Simulation summary

| formula | symmetry | case | method | remark | result | observed |
|---|---|---|---|---|---|---|
| alpha-Si$_3$N$_4$ | P31c, #159 | (11$\bar{2}$0)-plane biaxial strain: -0.5% | HSE06+D4 | - | calculated minimum vertical band gap 6.114 eV | unstrained Si3N4 (P31c): optical gap 5.6 eV (powder, diffuse reflectance edge) |
| monoclinic Nb1 O8 Ti3 | C2/m, #12 | +2.4% biaxial strain in (001), no Poisson relaxation | PET-MAD-S 1.6 (machine-learned potential) | - | strain energy 18.51 meV/atom; mean in-plane stress σ$_∥$ (positive = tensile) 10.96 GPa | - |
| hexagonal Ge1 N2 Zn1 | P$\bar{6}$m2, #187 | at 1.5 GPa | PBE+D3(BJ) | doubtful | c 5.261 Å | - |
| tetragonal Al2 Co1 Ir1 | P4/mmm, #123 | under uniaxial strain of +1.6% in the [100] direction | DFT (PBEsol) | - | volume per atom 12.4 Å3/atom | - |
| rhombohedral C1 N1 Na1 O1 | R3m, #160 | - | DFT (PBEsol) | - | conduction-band effective mass 0.65 m₀ | - |
| hexagonal Al1 B1 Sb1 Ti6 | P$\bar{6}$, #174 | - | PET-OMat-S (machine-learned potential) | - | volume per atom 16.3 Å3/atom | - |
| rhombohedral Cd1 Hg1 Te2 | R3m, #160 | - | Stillinger-Weber (force field) | - | volume per atom 33.8 Å3/atom | - |
| tetragonal Cd1 Hg1 S2 | P$\bar{4}$m2, #115 | - | HSE06 hybrid DFT | - | calculated bandgap 1.28 eV | - |
| trigonal N2 Ta1 Zr1 | P$\bar{3}$m1, #164 | - | DFT (PBE) | - | DOS within ~0.2 eV of E$_F$ 0.435 states/eV per atom; average electron speed at the Fermi level 4.820 10⁵ m/s; Voigt–Reuss–Hill shear modulus 179.1 GPa; E$_{Hill}$ 438.6 GPa; elastic stiffness c11 486.4 GPa; elastic stiffness c12 131.8 GPa | - |
| tetragonal Lu1 Mg1 O4 Y1 | I4mm, #107 | - | DFT (PBEsol) | - | volume per atom 11.5 Å3/atom | - |
| A15 V3Sn | Pm-3n | - | r2SCAN meta-GGA | - | volume per atom 15.1 Å3/atom | volume 15.39 Å³/atom (diffraction) |
| In5P4Sb | I-4 | - | MACE-MPA-0 (machine-learned potential) | - | Voigt–Reuss–Hill shear modulus 25.32 GPa; E$_{Hill}$ 66.81 GPa; elastic stiffness c11 89.42 GPa; elastic stiffness c12 43.99 GPa; elastic stiffness c13 51.08 GPa; elastic stiffness c33 82.75 GPa | - |
| tetragonal As1 Fe1 Na1 | P4/nmm, #129 | uniaxially strained by +2% along [001], zero transverse strain | DFT (PBE) | doubtful | mean distance to the closest neighbouring atom 2.563 Å; shortest Na–neighbor distance in the first coordination shell 3.000 Å; maximum distance from Na to its first-shell neighbors 3.331 Å | - |
| Pb2SSe | - | sheet | DFT (PBE) | doubtful | conduction-band effective mass 0.13 m₀ | - |
| monoclinic Cd1 Mg3 O6 Zn2 | Cm, #8 | - | PBEsol+D3 | - | volume per atom 12.5 Å3/atom | - |
| tetragonal Bi1 Na1 O6 Ti2 | P4mm, #99 | - | DFT (PBE) | - | Voigt–Reuss–Hill shear modulus 21.65 GPa; E$_{Hill}$ 58.23 GPa; total energy with respect to the R3 structure -7.32 meV/atom; Poisson's ratio (Hill) 0.345 | - |
| Ni3Au3Sn2 | Amm2 | - | DFT (PBEsol) | - | volume per atom 15.9 Å3/atom | - |
| trigonal Bi4 Ge1 Te7 | P$\bar{3}$m1, #164 | under uniaxial strain of -2.25% in the [1$\bar{1}$00] direction | HSE06@PBE | - | calculated bandgap 0.70 eV | unstrained Bi4 Ge1 Te7 (P-3m1): band gap 0.21 eV (electrical resistivity) |
| S2 W1 | - | atomically thin sheet | HSE06 hybrid DFT | - | calculated minimum vertical band gap 2.469 eV | - |
| tetragonal Al1 Mn3 | I4/mmm, #139 | at the lattice parameters of Mn$_3$Ga | DFT (PBEsol) | - | magnetization M 0.38 μB/atom | - |
| orthorhombic Au1 Pd1 Sn8 | C222, #21 | (100)-plane biaxial strain: -1.5% | PET-OMAD-S (machine-learned potential) | - | volume per atom 23.8 Å3/atom | - |
| trigonal Te | - | under uniaxial strain of +1.6% in the [1$\bar{1}$00] direction | DFT (PBEsol) | - | volume per atom 32.3 Å3/atom | unstrained Te (P3121): volume 33.94 Å³/atom (diffraction) |
| orthorhombic Ge1 Mn1 O4 | Cmmm, #65 | - | DFT (PBEsol) | not the ground state | max. atomic spin moment m$_s$ 2.699 μB | - |
| trigonal Cd1 Te2 Zn1 | P3m1, #156 | - | Stillinger-Weber (force field) | - | lowest zone-center optical phonon frequency (negative if imaginary) 54.02 cm^-1 | - |